{"compound": "H4GeNCl3", "space_group": "R3, #146", "system": "at 2 GPa", "method": "r²SCAN+D3(BJ)", "calculated VBM–CBM gap [eV]": 1.45}
{"compound": "MgBeGe2As4", "space_group": "I-4, #82", "system": "constrained to the MgBeSn2As4 lattice", "method": "r2SCAN", "calculated VBM–CBM gap [eV]": 0.58}
{"compound": "copper germanide (Cu7Ge)", "space_group": "Fm-3m, #225", "method": "vdW-DF", "calculated VBM–CBM gap [eV]": 0.00}
{"compound": "scandium bismuth selenide (Sc3Bi2Se)", "space_group": "Immm, #71", "method": "HSE06", "calculated VBM–CBM gap [eV]": 0.00}
{"compound": "hafnium carbide (Hf2C)", "space_group": "P-3m1, #164", "system": "constrained to the Ta2C lattice", "method": "PBEsol", "calculated VBM–CBM gap [eV]": 0.00}
{"compound": "Al5AsSb4", "space_group": "R3m, #160", "method": "DD-r²SCANH+SOC", "calculated VBM–CBM gap [eV]": 1.08}
{"compound": "indium gallium nitride (InGaN2)", "space_group": "P3m1, #156", "system": "uniaxial ε_[0001] = -3%, ε⊥ = 0", "method": "r2SCAN", "calculated VBM–CBM gap [eV]": 0.87, "experiment": "In0.5Ga0.5N (alloy, wurtzite, P63mc): band gap = 1.75 eV (film, 295 K, optical absorption)"}
{"compound": "lithium lanthanum arsenide (Li3LaAs2)", "space_group": "P-3m1, #164", "system": "constrained to the Li3LaSb2 lattice", "method": "r²SCANh", "calculated VBM–CBM gap [eV]": 1.37}